crystal & symmetry & case & functional & remark & result & experiment \\
\hline
brannerite-type V₂MnO₆ & - & - & DFT-HSE06 & - & calculated direct band gap 2.11 eV & smallest direct gap = 1.44 eV (powder, diffuse reflectance) \\
HfMgO₃ & R3c, No. 161 & - & PBE0 & - & E_f -3.29 eV per atom & - \\
TaLi₇O₆ & R3, No. 146 & - & DFT-HSE06 & - & calculated direct band gap 6.35 eV; calculated Eg (with SOC) 6.08 eV & - \\
Be₁₆Zn₁₅CaSe₃₂ & I4̄, No. 82 & - & B3LYP & - & magnetic moment 0.00 Bohr magnetons per atom & - \\
Hf₃ScS₆ & C2/m, No. 12 & - & r²SCAN+rVV10 & - & magnetic moment 0.00 Bohr magnetons per atom & - \\
Mg₂GeSiP₄ & I4̄, No. 82 & - & DFT-r2SCAN & no self-trapped carrier was found & self-trapping energy of the hole polaron 0.00 eV & - \\
AlBe₄Ir & F4̄3m, No. 216 & (111)-oriented surface & DFT-r2SCAN & - & surface energy per unit area 2.32 J m-2 & - \\
CuCdGaTe3 & Cm & (100) surface & DFT-r2SCAN & may be polar & surface energy per unit area 0.37 J m-2 & - \\
SnIn₂O₅ & Pnma, No. 62 & - & DFT-HSE06 & - & calculated electronic band gap 2.56 eV & - \\
W₇Rh₁₆TeO₄₈ & Fmmm, No. 69 & - & DFT-r2SCAN & - & magnetic moment 0.00 Bohr magnetons per atom & - \\
Co₅Mn₆Ge & Imm2, No. 44 & - & DFT-r2SCAN & - & ρ_calc 8.02 g/cm³; formation energy with respect to competing phases 39 meV per atom; E_coh 4.10 eV per atom; DOS(EF) 0.38 per eV per atom & - \\
HfTi16Sn7O48 & C2/m & - & r²SCANh & - & E_f -2.90 eV per atom & - \\
Be₂GeSiP₄ & I4̄, No. 82 & - & DFT-r2SCAN & - & ion-clamped dielectric constant (r²SCAN) 9.15 & - \\
PbSe₂ & P3̄m1, No. 164 & - & r²SCAN+rVV10 & - & volume per atom 26.0 Å3/atom & - \\
cotunnite HfO₂ & Pnma, No. 62 & - & the study of doping limits (r²SCAN, against HSE06's band edges) & - & n-type Fermi-level pinning position below the conduction band edge -0.24 eV; p-type doping limit relative to the valence band maximum 1.35 eV & - \\
Hf6NiBi2 & P-62m & - & DFT-r2SCAN & - & calculated electronic band gap 0.00 eV & - \\
Pt₆PdSb & Fm3̄m, No. 225 & (331)-oriented surface & DFT-r2SCAN & - & surface energy per unit area 1.56 J m-2 & - \\
HgY₄S₂ & Cmcm, No. 63 & - & DFT-r2SCAN & - & ρ_calc 5.94 g/cm³; formation energy with respect to competing phases -3 meV per atom; E_coh 4.79 eV per atom; DOS(EF) 0.65 per eV per atom & - \\
PbTe₃ & P4/mmm, No. 123 & - & DFT-HSE06 & - & calculated electronic band gap 0.00 eV & - \\
V₄MgO₁₀ & P2₁/m, No. 11 & - & DFT-r2SCAN & - & largest atom-resolved magnetic moment 0.49 μ_B; saturation magnetization 0.00 T; magnetic energy difference ΔE = E_other − EFM (lowest-energy other order) -14 meV per magnetic atom & - \\
W₂Hf & I4/mmm, No. 139 & (110)-oriented surface & DFT-r2SCAN & - & surface energy per unit area 2.60 J m-2 & - \\
WIn₆O₁₂ & R3̄, No. 148 & - & r²SCAN+rVV10 & - & G 70 GPa; Young's modulus 186 GPa & - \\
Ti2Ge3Si & C2221 & dilute Ga solute & DFT-r2SCAN & - & Ga solution enthalpy -0.15 eV; dissolution energy of gallium at saturation -0.06 eV; volume change per Ga solute atom 3.4 Å^3 & - \\
1T-TiTe₂ & - & - & r²SCAN+rVV10 & - & ρ_calc 6.11 g/cm³; E_coh 4.11 eV per atom; DOS(EF) 0.41 per eV per atom & density = 6.24 g/cm³, cohesive energy = 3.84 eV per atom (heats of formation) \\